| Formula | Symmetry | Case | experiment | Functional | Remark | Result |
|---|---|---|---|---|---|---|
| MnAl | Pm-3m | +1.6% biaxial strain in the (001) plane | - | HSE | doubtful | energy relative to the unstrained structure 1.057 meV/atom; mean biaxial stress (tension positive) 1.298 GPa |
| ZnSnAsP | I212121 | - | - | GGA-PBEsol | - | harmonic mean of the directional hole effective masses 0.073 m0 |
| AsS2 | C2/m | - | - | HSE06+D3 | - | calculated smallest valence-to-conduction band gap at the same k-point 1.908 eV |
| TaRh4Al5 | P4/mmm | - | - | BLYP | - | calculated energy gap 0.00 eV |
| Na2IrBr6 | Fm-3m | - | - | LDA | - | N(E) within ~0.2 eV of EF 0.777 states/eV per atom |
| Hf5TaSiC3 | P3m1 | - | - | LDA | - | calculated energy gap 0.00 eV |
| Lu2RhCuGe4 | Amm2 | - | - | r²SCAN | doubtful: it includes the strain energy of another functional's geometry | enthalpy of formation -0.59 eV/atom |
| PtZn8 | I4/mmm | +2% biaxial strain in the (001) plane | - | MACE-MPA-0 (machine-learned potential) | - | energy relative to the unstrained structure 3.626 meV/atom; mean biaxial stress (tension positive) 1.910 GPa |
| Mg2RuCu | P4/mmm | +3% biaxial strain in the (110) plane | - | optB88-vdW | - | N(E) within ~0.2 eV of EF 0.469 states/eV per atom; average band velocity magnitude at EF 4.319 10⁵ m/s; energy relative to the unstrained structure 14.15 meV/atom; mean biaxial stress (tension positive) 4.619 GPa |
| Ba3As2Si2 | Immm | - | - | r²SCAN | - | enthalpy of formation -0.75 eV/atom |
| ordered Cd0.8Zn0.2S | I-4m2 | - | - | Stillinger-Weber (force field) | - | cell volume per atom 23.7 Å³ per atom |
| Co3CuNi4 | Cm | +3% biaxial strain in the (001) plane, other dimensions held | - | HSE | doubtful: the cells may be in different spin or electronic states, so their differences needn't come from the stated change | net spin moment 1.16 μB per atom |
| LaGaH4F2 | I4/mmm | on the lattice of LuGaH4F2 | - | B3PW91 | - | calculated energy gap 2.66 eV |
| Ni2Fe | P2/m | +1.8% shear strain between [010] and [001] | - | r²SCAN | - | N(E) within ~0.2 eV of EF 0.751 states/eV per atom; spin polarization near EF -64.67 %; highest spin moment of any atom 2.936 μ_B |
| TiVO4 | I-4m2 | +1.5% biaxial strain in the (001) plane, other dimensions held | - | r²SCAN | - | average distance from each atom to its closest neighbor 1.942 Å; min. Ti–1NN distance 1.951 Å; longest center-to-vertex distance in the Ti coordination polyhedron 2.001 Å |
| SrAlBr6 | Fm-3m | - | - | r²SCAN | - | N(E) within ~0.2 eV of EF 1.144 states/eV per atom |
| Rh7Pt | Fmm2 | - | - | GGA-PBEsol | - | calculated energy gap 0.00 eV |
| SrNi2Ge2 | I4/mmm | - | - | HSE | - | N(E) within ~0.4 eV of EF 0.449 states/eV per atom |
| C8H12S4 | P-1 | at 1 GPa | - | r2SCAN+D3(BJ) | doubtful | conduction-band effective mass 2.04 m0 |
| beta-CsPbBr3 | - | -1% uniaxial strain along [001] | unstrained CsPbBr3 (Pnma): hole mass = 0.26 m_e (angle-resolved photoelectron spectroscopy) | TASK | - | harmonic mean of the directional hole effective masses 0.269 m0 |
| Cu6Pd2BiSb | P-6m2 | - | - | PET-OMAD-S (machine-learned potential) | without LO-TO splitting | ω_max(Γ) 244 cm-1 |
| SrLaNaSTe2 | Cmcm | - | - | BLYP | doubtful: it includes the strain energy of another functional's geometry | enthalpy of formation -1.66 eV/atom |
| GaAlP2 | P3m1 | - | - | GGA-PBEsol | - | cell volume per atom 20.3 Å³ per atom |
| Ag2LiSbTe4 | I-42m | - | - | GGA-PBEsol | - | cell volume per atom 32.2 Å³ per atom |
| LaYSbBi | R3m | +1% uniaxial strain along [11-20] | - | BEEF-vdW | - | N(E) within ~0.2 eV of EF 0.147 states/eV per atom |
| 1T-VTe2 | - | +1% uniaxial strain along [0001] | - | LDA | doubtful | magneto-crystalline anisotropy energy per atom (positive values indicate an easy axis) -0.118 meV/atom |
| Sr3Al2O6 | I4/mmm | +2.4% biaxial strain in the (100) plane | - | GGA-PBEsol | - | cell volume per atom 13.1 Å³ per atom |
| Co2CuAl3 | P4/mmm | -0.75% biaxial strain in the (100) plane | - | BEEF-vdW | - | N(E) within ~0.2 eV of EF 0.447 states/eV per atom; energy relative to the unstrained structure 1.077 meV/atom; mean biaxial stress (tension positive) -1.841 GPa |
| Nb2GaC MAX phase | - | +1% uniaxial strain along [0001], other dimensions held | - | HSE | - | calculated energy gap 0.00 eV |
| PtSe2O8 | C2/m | - | - | rev-vdW-DF2 | - | cell volume per atom 15.3 Å³ per atom |
| wurtzite HgTe | - | - | HgTe (F-43m): formation enthalpy = -7.6 kcal/mol (298 K) | optPBE-vdW | - | enthalpy of formation -0.06 eV/atom |
| Fe3Co3Mn2 | Fmmm | - | - | SevenNet-l3i5 (machine-learned potential) | without LO-TO splitting | ω_max(Γ) 321 cm-1 |